Computed values

Compound  Symmetry  Case  experimental value  Functional  Volume [Å³/atom]
MoNb$_3$Ru$_2$  Cmmm  -  -  PET-MAD-S 1.6 (machine-learned potential)  16.2
CrGa$_2$  P6/mmm  -  -  LDA  14.1
GaInLu  P-6m2  -  -  BEEF-vdW  22.5
CuZnZr$_2$  P4/mmm  -  -  TPSS  17.5
ErLuO$_8$V$_2$  I-4  -  -  r2SCAN  11.5
InRuZr$_2$  P4/mmm  -  -  HSE06  19.8
Sr2TaNbO7  Cm  -4.5% biaxial strain in the (001) plane  -  r2SCAN  17.3
BrI$_2$Rb$_3$  P-3m1  -  -  N12  47.9
Br$_2$Cs$_2$I$_4$S  I4/mmm  -  -  PET-MAD-S 1.6 (machine-learned potential)  39.7
rhombohedral barium bismuth oxide  R-3  -  volume 16.52 Å³/atom (diffraction)  r2SCAN+D3(BJ)  16.4
Rb2Mg2SbBi  P4mm  -  -  vdW-DF  37.1
KRbH2F4  I422  at 4 GPa  -  r2SCAN  13.0